- LiTaPtHg (F-43m): PET-OMat-S (machine-learned potential) volume per atom 16.3 Å³/atom
- AgIn2Sn (P4mm): HSE06 hybrid DFT volume per atom 24.2 Å³/atom
- chalcopyrite CdSnAs2 (I-42d), +2% uniaxial strain along [110]: HSE06 hybrid DFT volume per atom 28.5 Å³/atom
- KRbH$_{2}$F$_{4}$ (I422), at 8 GPa: r2SCAN+D3(BJ)-ATM volume per atom 12.0 Å³/atom
- Co5AlIn2 (I4/mmm): MACE-MPA-0 (machine-learned potential) volume per atom 13.4 Å³/atom
- K$_{3}$Lu$_{3}$Se$_{4}$S$_{2}$ (C2/m): r2SCAN+D3(BJ) volume per atom 26.6 Å³/atom
- Cu3Al (I4/mmm): HSE12 volume per atom 12.5 Å³/atom
- InAlGe$_{2}$ (P4/mmm): SCAN volume per atom 19.9 Å³/atom
- Cu$_{2}$SiS$_{2}$Se (Imm2): r2SCAN meta-GGA volume per atom 18.5 Å³/atom
- NaLiAg$_{2}$HfS$_{4}$ (P-42m): DFT (PBEsol) volume per atom 24.0 Å³/atom
- silver antimony diselenide (Pnma): r2SCAN meta-GGA volume per atom 27.3 Å³/atom
- In3NPAs (Cm): BEEF-vdW volume per atom 23.8 Å³/atom
- BiSbSe$_{3}$ (P2$_{1}$/m): r2SCAN meta-GGA volume per atom 30.8 Å³/atom
- potassium iododichloride (R-3m): DFT (PBEsol) volume per atom 31.5 Å³/atom; vs measured: KICl2 (P21/c): volume 33.47 Å³/atom (diffraction)
- In$_{2}$GaAlAs$_{3}$P (Cm), under biaxial strain of +2% in the (001) plane: r2SCAN meta-GGA volume per atom 25.4 Å³/atom
- AgGeP (R3m): BEEF-vdW volume per atom 23.3 Å³/atom